Calculated properties

According to hybrid DFT (HSE06), an ultrathin sheet of Hf3SeS5 has an electron affinity (EA) of 4.87 eV.

At the DFT (PBE) level, the (010) Ga2AlAs3 surface (Imm2, no. 44) (thickness t = 6.1 Å) shows an electron affinity (EA) of 4.85 eV.

At the PBE+D3(BJ) level, the (11-20) surface of Ga2NAs (P3m1) (5.4 Å film) shows an electron affinity (EA) of 4.58 eV.

At the DFT (PBEsol) level, the (11-20) InGa2As3 surface (P3m1, no. 156) (thickness t = 4.1 Å) shows an electron affinity (EA) of 3.69 eV.

According to DFT-LDA, an ultrathin sheet of Ti2N2FBr (remark: doubtful) has an electron affinity (EA) of 6.29 eV.

According to DFT (PBEsol), the (11-20) 2H-silicon carbide surface (6.2 Å film with H-terminated surfaces) has an electron affinity (EA) of 2.03 eV.

At the DFT (r2SCAN) level, the (110) ferroelectric sodium nitrite surface (thickness t = 15.2 Å) shows an electron affinity (EA) of 3.23 eV.

At the PBE0@PBE level, an ultrathin sheet of 2H-tungsten disulfide (P6_3/mmc, no. 194) (layer count 1) shows an electron affinity (EA) of 3.21 eV. As measured, WS2 (R3m) has an electron affinity of 3.62 eV (film, 1 layer, inverse photoemission with UPS).